Formula & Symmetry & Case & observed & Functional & Volume [Å³ per atom] \\
\hline
La3Tl & Pm-3m & biaxially strained by +1.2% in the (001) plane & unstrained La3Tl (Pm-3m): volume = 32.39 Å³/atom (diffraction) & CHGNet 0.3.0 (machine-learned potential) & 32.9 \\
Pb5CdTe6 & C2/m & under uniaxial strain of -1% in the [100] direction & - & PET-MAD-S 1.6 (machine-learned potential) & 33.8 \\
MoP & P-6m2 & at 10 GPa & MoP (P-6m2) at ambient pressure: volume = 14.35 Å³/atom (diffraction) & MACE-MPA-0 (machine-learned potential) & 13.7 \\
Ga2Al2BP5 & R3m & -3% uniaxial strain along [11-20] & - & GFN1-xTB (tight binding) & 19.7 \\
fcc Au & - & - & volume = 16.96 Å³/atom (diffraction) & revTPSS & 17.0 \\
lithium niobite (LiNbO2) & - & external pressure of 4.5 GPa & LiNbO2 (P63/mmc) at ambient pressure: volume = 9.66 Å³/atom (diffraction) & r²SCAN & 9.3 \\
Li2AgSb & Fm-3m & - & Li2AgSb (F-43m): volume = 17.83 Å³/atom (diffraction) & GGA-PBEsol & 17.0 \\
TaNiSi2 & Pmn21 & - & - & GGA-PBE & 13.4 \\
CsLaTiNbO6 & F-43m & - & - & GGA-PBEsol & 12.9 \\
CuAu-ordered Ga2AsSb & P-4m2 & - & - & PBE+D3(BJ) & 26.1 \\
Pr2Mn9B2C4 & P6/mmm & - & - & GGA-PBE & 11.8 \\
zeta′-Ag2Ga & - & - & - & GGA-PBE & 17.3 \\
AgLi5AlSn & R3m & - & - & PBE+D3(BJ) & 16.2 \\
Cd3SeTe2 & I-4m2 & -2.4% uniaxial strain along [100] & - & GGA-PBE & 34.0 \\
CuAu-ordered InGaSb2 & P-4m2 & - & - & PET-MAD-S 1.6 (machine-learned potential) & 31.9 \\
24R-SiC & - & biaxially strained by +3.6% in the (0001) plane & unstrained SiC (24-layer polytype, R3m): volume = 10.37 Å³/atom (diffraction) & Tersoff (force field) & 10.4 \\
cubic RuO4 & - & biaxially strained by -1.2% in the (111) plane & - & PET-MAD-S 1.6+D3(BJ) (machine-learned potential) & 15.0 \\
B4NPAs2 & Pmm2 & - & - & GFN1-xTB (tight binding) & 14.4 \\
CoPtSi2 & Pm & - & - & GGA-PBEsol & 13.1 \\
KCuAs & P63/mmc & - & - & LDA & 23.0 \\
In3PAsSb & Imm2 & biaxially strained by +1.5% in the (100) plane & - & AM05 & 30.5 \\
ordered Ta1.5Nb0.5O5 & Amm2 & under uniaxial strain of +0.5% in the [100] direction & - & GGA-PBEsol & 17.3 \\
BiSbSeTe2 & C2/m & biaxially strained by -0.8% in the (100) plane & - & r2SCAN+D3(BJ) & 31.7 \\
ZrWMo2S8 & Pmm2 & under uniaxial strain of -1% in the [100] direction & - & PBE+D3(BJ) & 18.1 \\
hcp Ag & - & starting from hexagonal close packing & volume = 17.81 Å³/atom (diffraction) & r²SCAN & 17.3 \\
SnWO5 & I4mm & - & - & r2SCAN+rVV10 & 18.5 \\
beta′-CdAg & - & - & volume = 18.46 Å³/atom (diffraction) & AM05 & 18.2 \\
Pb2SnTiO6 & Pmm2 & - & - & LAK & 13.6 \\
InVP2I2 & P-6m2 & - & - & vdW-DF-cx & 25.7 \\
B4 ZnO & - & under uniaxial strain of -1% in the [1-100] direction & unstrained ZnO (P63mc): volume = 11.90 Å³/atom (298 K, diffraction) & LDA & 11.3 \\
Sn4ZnS5 & I4/mmm & external pressure of 3 GPa & - & rev-vdW-DF2 & 22.4 \\
high quartz (SiO2) & - & biaxially strained by +3% in the (0001) plane & unstrained SiO2 (P6222): volume = 13.23 Å³/atom (diffraction) & BKS (force field) & 14.1 \\